{"formula": "SrPdO2", "sg": "P4/mmm", "xc": "MACE-MPA-0 (machine-learned potential)", "atomic volume [Å³ per atom]": 15}
{"formula": "hcp elemental rhodium", "measured": "Rh (Fm-3m): volume = 13.75 Å³/atom (diffraction)", "xc": "GFN1-xTB (tight binding)", "atomic volume [Å³ per atom]": 14}
{"formula": "rh-diindium trioxide", "case": "(101̄0) in-plane biaxial strain of +1%", "measured": "unstrained In2O3 (Ia-3): electron mass = 0.3 m_e (density-of-states)", "xc": "DFT (PBE)", "average electron effective mass [m_e]": 0.13}
{"formula": "NaSrTa₂O₆", "sg": "No. 65", "case": "(001) in-plane biaxial strain of -1%", "xc": "LAK", "atomic volume [Å³ per atom]": 13}
{"formula": "CoIr2NiSi4", "sg": "Pm", "case": "at 12 GPa", "xc": "DFT (r2SCAN)", "density of states within about 0.2 eV of the Fermi energy [states/eV per atom]": 0.379}
{"formula": "Ni₂OTe", "sg": "No. 11", "xc": "PBE+U", "density of states within about 0.2 eV of the Fermi energy [states/eV per atom]": 0.273, "degree of spin polarisation around E_F [%]": 70.15, "largest single-site spin moment (m_max) [μ_B]": 1.635}
{"formula": "Mo₂SSe₃", "sg": "No. 164", "xc": "PBE+D3(BJ)", "formation enthalpy [eV per atom]": -0.8}
{"formula": "TiNb", "sg": "No. 166", "xc": "PET-OMat-S (machine-learned potential)", "formation enthalpy [eV per atom]": 0.2}
{"formula": "Ru2NiGe2Si", "sg": "P3m1", "xc": "MACE-MPA-0 (machine-learned potential)", "elastic stiffness c44 [GPa]": 12.00, "Poisson's ratio from the Hill-averaged bulk and shear moduli": 0.475, "longitudinal sound velocity v_l (polycrystalline) [km/s]": 4.863, "polycrystalline transverse sound velocity [km/s]": 1.062, "Debye temperature Θ_D from the average sound velocity [K]": 152.9}
{"formula": "In₄PBi₃", "sg": "No. 38", "case": "under uniaxial strain of +1% in the [010] direction, other dimensions fixed", "xc": "DFT (PBE)", "calculated VBM–CBM gap [eV]": 0.0}
{"formula": "Sc₃In₂AlN₆", "sg": "No. 156", "case": "(0001) in-plane biaxial strain of +1.5%", "xc": "DFT (PBEsol)", "average electron effective mass [m_e]": 0.38}
{"formula": "AgAsO₂", "sg": "No. 5", "xc": "DFT (PBEsol)", "lowest optical phonon frequency at Γ (imaginary shown as negative) [cm⁻¹]": 51.25, "relative permittivity ε_r (electronic contribution, averaged over directions)": 4.637, "isotropically averaged refractive index n(λ → ∞)": 2.153}
{"formula": "Y₄Sb₂S₃", "sg": "No. 215", "xc": "PET-OMat-S+D3(BJ) (machine-learned potential)", "formation enthalpy [eV per atom]": -1.0}
{"formula": "ScTiO₃", "sg": "No. 221", "case": "external pressure of 4 GPa", "xc": "DFT (r2SCAN)", "density of states within about 0.2 eV of the Fermi energy [states/eV per atom]": 0.510}
{"formula": "InLiSe", "sg": "No. 123", "xc": "DFT (PBE)", "lowest optical phonon frequency at Γ (imaginary shown as negative) [cm⁻¹]": -38.95}
{"formula": "MgSnZn₂O₄", "sg": "No. 8", "case": "uniaxially strained by +1.5% along [001]", "xc": "DFT-LDA", "atomic volume [Å³ per atom]": 12}